Simulation summary

* zirconium orthogermanate (ZrGeO₄) in #65: LDA conduction-band effective mass 0.34 m_e
* C2 Na2 Pd1 in #164, biaxial ε∥ = -1.2%, (0001) plane: WC conduction-band effective mass 0.22 m_e
* ordered Mg₀.₅Hg₀.₅In₂S₄ in #216, biaxial ε∥ = +4.5%, (110) plane: r2SCAN conduction-band effective mass 0.10 m_e
* ordered ScTa₀.₅Nb₀.₅O₄ in #3: vdW-DF2 conduction-band effective mass 1.89 m_e
* TiO2-II in Pbcn, -1% uniaxial strain along [001]: GFN1-xTB (tight binding) (remark: doubtful) conduction-band effective mass 4.49 m_e; vs experiment: unstrained TiO2 (anatase, I41/amd): electron mass = 1 m_e (single crystal)
* Na3PAs2Br2 in Fmm2: PBE+D4 conduction-band effective mass 1.27 m_e
* beta-disodium disulfide, biaxial ε∥ = +3%, (0001) plane: PBE conduction-band effective mass 0.63 m_e
* 2H-tungsten(IV) selenide, +2% uniaxial strain parallel to [11̄00]: GFN1-xTB (tight binding) (remark: doubtful) conduction-band effective mass 0.64 m_e
* bismuth telluride bromide (BiTeBr) in #62: rVV10 conduction-band effective mass 0.25 m_e; vs experiment: BiTeBr (P3m1): electron mass = 0.16 m_e (in the basal plane, Shubnikov-de Haas oscillations)
* ordered ZnGe₀.₅Si₀.₅N₂ in #7, biaxial ε∥ = -3%, (010) plane: revPBE+D3(BJ) conduction-band effective mass 0.29 m_e
* Al1 As1 P1 Y1 in #160: SCAN conduction-band effective mass 0.62 m_e
* arsenic(III) iodide (AsI₃) in #148, -1% uniaxial strain parallel to [11̄00]: LAK conduction-band effective mass 0.69 m_e